Si2Te in Cmcm
functional: r²SCAN+rVV10
remark: without scattering by electrons
r2SCAN phonon thermal conductivity in the a direction at 300 K from Boltzmann transport theory: 25.61 W/(m·K)
κ_lat,b (300 K, BTE, r2SCAN): 1.25 W/(m·K)
lattice thermal conductivity along [001] at 300 K obtained by solving the BTE with r2SCAN force constants: 17.14 W/(m·K)
isotropic average of the lattice thermal conductivity tensor at 300 K without isotopic disorder (phonon Boltzmann equation, r2SCAN meta-GGA): 15.94 W/(m·K)
highest directional κL at 300 K (r2SCAN+vdW): 25.6 W/(m·K)

ZnCuAgGeTe4 in I-4
functional: r2SCAN meta-GGA
remark: without scattering by electrons
r2SCAN phonon thermal conductivity in the a direction at 300 K from Boltzmann transport theory: 3.52 W/(m·K)
κ_lat,b (300 K, BTE, r2SCAN): 3.52 W/(m·K)
lattice thermal conductivity along [001] at 300 K obtained by solving the BTE with r2SCAN force constants: 2.84 W/(m·K)
isotropic average of the lattice thermal conductivity tensor at 300 K without isotopic disorder (phonon Boltzmann equation, r2SCAN meta-GGA): 3.34 W/(m·K)
highest principal lattice thermal conductivity (LTC) at 300 K from an r2SCAN phonon BTE calculation: 3.52 W/(m·K)

FeMnLa3S7 in P6_3
functional: r2SCAN meta-GGA
remark: without scattering by spins
r2SCAN phonon thermal conductivity in the a direction at 300 K from Boltzmann transport theory: 1.48 W/(m·K)
κ_lat,b (300 K, BTE, r2SCAN): 1.48 W/(m·K)
lattice thermal conductivity along [001] at 300 K obtained by solving the BTE with r2SCAN force constants: 2.00 W/(m·K)
isotropic average of the lattice thermal conductivity tensor at 300 K without isotopic disorder (phonon Boltzmann equation, r2SCAN meta-GGA): 1.66 W/(m·K)
highest principal lattice thermal conductivity (LTC) at 300 K from an r2SCAN phonon BTE calculation: 2.00 W/(m·K)

BeHgSe2 in I-42d
functional: r2SCAN meta-GGA
r2SCAN phonon thermal conductivity in the a direction at 300 K from Boltzmann transport theory: 1.57 W/(m·K)
κ_lat,b (300 K, BTE, r2SCAN): 1.57 W/(m·K)
lattice thermal conductivity along [001] at 300 K obtained by solving the BTE with r2SCAN force constants: 1.40 W/(m·K)
phonon mean free path at which the normalized cumulative κL reaches 0.5 (BTE with r2SCAN, T = 300 K): 66.8 nm
isotropic average of the lattice thermal conductivity tensor at 300 K without isotopic disorder (phonon Boltzmann equation, r2SCAN meta-GGA): 1.52 W/(m·K)
four-phonon scattering fraction for heat-carrying modes at 300 K from the Boltzmann transport equation with r2SCAN: 27.0 %

Zn2TaN3 in Cmc21
functional: r2SCAN meta-GGA
r2SCAN phonon thermal conductivity in the a direction at 300 K from Boltzmann transport theory: 21.45 W/(m·K)
κ_lat,b (300 K, BTE, r2SCAN): 21.96 W/(m·K)
lattice thermal conductivity along [001] at 300 K obtained by solving the BTE with r2SCAN force constants: 25.06 W/(m·K)
phonon mean free path at which the normalized cumulative κL reaches 0.5 (BTE with r2SCAN, T = 300 K): 122.6 nm
isotropic average of the lattice thermal conductivity tensor at 300 K without isotopic disorder (phonon Boltzmann equation, r2SCAN meta-GGA): 23.86 W/(m·K)
four-phonon scattering fraction for heat-carrying modes at 300 K from the Boltzmann transport equation with r2SCAN: 7.1 %

wurtzite CdSe in P63mc
functional: r2SCAN meta-GGA
r2SCAN phonon thermal conductivity in the a direction at 300 K from Boltzmann transport theory: 6.59 W/(m·K)
κ_lat,b (300 K, BTE, r2SCAN): 6.59 W/(m·K)
lattice thermal conductivity along [001] at 300 K obtained by solving the BTE with r2SCAN force constants: 7.44 W/(m·K)
phonon mean free path at which the normalized cumulative κL reaches 0.5 (BTE with r2SCAN, T = 300 K): 142.2 nm
isotropic average of the lattice thermal conductivity tensor at 300 K without isotopic disorder (phonon Boltzmann equation, r2SCAN meta-GGA): 7.00 W/(m·K)
four-phonon scattering fraction for heat-carrying modes at 300 K from the Boltzmann transport equation with r2SCAN: 37.8 %
experiment: thermal conductivity = 6.2 W/(m K) (hexagonal, point group 6mm, single crystal, in the basal plane, 293 K), thermal conductivity = 6.9 W/(m K) (hexagonal, point group 6mm, single crystal, along c, 293 K)

WTlSbO6 in Ima2
functional: r2SCAN meta-GGA
r2SCAN phonon thermal conductivity in the a direction at 300 K from Boltzmann transport theory: 2.02 W/(m·K)
κ_lat,b (300 K, BTE, r2SCAN): 1.66 W/(m·K)
lattice thermal conductivity along [001] at 300 K obtained by solving the BTE with r2SCAN force constants: 1.41 W/(m·K)
phonon mean free path at which the normalized cumulative κL reaches 0.5 (BTE with r2SCAN, T = 300 K): 2.8 nm
isotropic average of the lattice thermal conductivity tensor at 300 K without isotopic disorder (phonon Boltzmann equation, r2SCAN meta-GGA): 1.70 W/(m·K)
four-phonon scattering fraction for heat-carrying modes at 300 K from the Boltzmann transport equation with r2SCAN: 11.7 %

chalcopyrite-type BeSiP2
functional: r2SCAN meta-GGA
r2SCAN phonon thermal conductivity in the a direction at 300 K from Boltzmann transport theory: 124.00 W/(m·K)
κ_lat,b (300 K, BTE, r2SCAN): 124.00 W/(m·K)
lattice thermal conductivity along [001] at 300 K obtained by solving the BTE with r2SCAN force constants: 131.02 W/(m·K)
phonon mean free path at which the normalized cumulative κL reaches 0.5 (BTE with r2SCAN, T = 300 K): 639.0 nm
isotropic average of the lattice thermal conductivity tensor at 300 K without isotopic disorder (phonon Boltzmann equation, r2SCAN meta-GGA): 128.64 W/(m·K)
4-phonon to total scattering rate ratio τ_4ph⁻¹/τ_tot⁻¹ for heat-carrying modes at 300 K (r2SCAN): 5.14 %

CdMg3Se4 in P-43m
functional: r2SCAN meta-GGA
r2SCAN phonon thermal conductivity in the a direction at 300 K from Boltzmann transport theory: 9.35 W/(m·K)
κ_lat,b (300 K, BTE, r2SCAN): 9.35 W/(m·K)
lattice thermal conductivity along [001] at 300 K obtained by solving the BTE with r2SCAN force constants: 9.35 W/(m·K)
phonon mean free path at which the normalized cumulative κL reaches 0.5 (BTE with r2SCAN, T = 300 K): 105.2 nm
isotropic average of the lattice thermal conductivity tensor at 300 K without isotopic disorder (phonon Boltzmann equation, r2SCAN meta-GGA): 9.79 W/(m·K)
4-phonon to total scattering rate ratio τ_4ph⁻¹/τ_tot⁻¹ for heat-carrying modes at 300 K (r2SCAN): 15.6 %

BeSiSb2 in I-42d
functional: r2SCAN meta-GGA
r2SCAN phonon thermal conductivity in the a direction at 300 K from Boltzmann transport theory: 82.36 W/(m·K)
κ_lat,b (300 K, BTE, r2SCAN): 82.36 W/(m·K)
lattice thermal conductivity along [001] at 300 K obtained by solving the BTE with r2SCAN force constants: 76.99 W/(m·K)
phonon mean free path at which the normalized cumulative κL reaches 0.5 (BTE with r2SCAN, T = 300 K): 310.1 nm
isotropic average of the lattice thermal conductivity tensor at 300 K without isotopic disorder (phonon Boltzmann equation, r2SCAN meta-GGA): 90.50 W/(m·K)
4-phonon to total scattering rate ratio τ_4ph⁻¹/τ_tot⁻¹ for heat-carrying modes at 300 K (r2SCAN): 18.22 %

spinel Sc2ZnSe4
functional: r2SCAN meta-GGA
r2SCAN phonon thermal conductivity in the a direction at 300 K from Boltzmann transport theory: 6.62 W/(m·K)
κ_lat,b (300 K, BTE, r2SCAN): 6.62 W/(m·K)
lattice thermal conductivity along [001] at 300 K obtained by solving the BTE with r2SCAN force constants: 6.62 W/(m·K)
phonon mean free path at which the normalized cumulative κL reaches 0.5 (BTE with r2SCAN, T = 300 K): 98.4 nm
isotropic average of the lattice thermal conductivity tensor at 300 K without isotopic disorder (phonon Boltzmann equation, r2SCAN meta-GGA): 6.74 W/(m·K)
four-phonon scattering fraction for heat-carrying modes at 300 K from the Boltzmann transport equation with r2SCAN: 7.1 %

β-lithium metatitanate in C2/c
functional: r2SCAN meta-GGA
r2SCAN phonon thermal conductivity in the a direction at 300 K from Boltzmann transport theory: 3.11 W/(m·K)
κ_lat,b (300 K, BTE, r2SCAN): 3.48 W/(m·K)
lattice thermal conductivity along [001] at 300 K obtained by solving the BTE with r2SCAN force constants: 2.30 W/(m·K)
phonon mean free path at which the normalized cumulative κL reaches 0.5 (BTE with r2SCAN, T = 300 K): 7.5 nm
isotropic average of the lattice thermal conductivity tensor at 300 K without isotopic disorder (phonon Boltzmann equation, r2SCAN meta-GGA): 2.99 W/(m·K)
four-phonon scattering fraction for heat-carrying modes at 300 K from the Boltzmann transport equation with r2SCAN: 23.7 %
experiment: thermal conductivity = 3 W/(m K) (polycrystal, 300 K, laser flash diffusivity and heat capacity)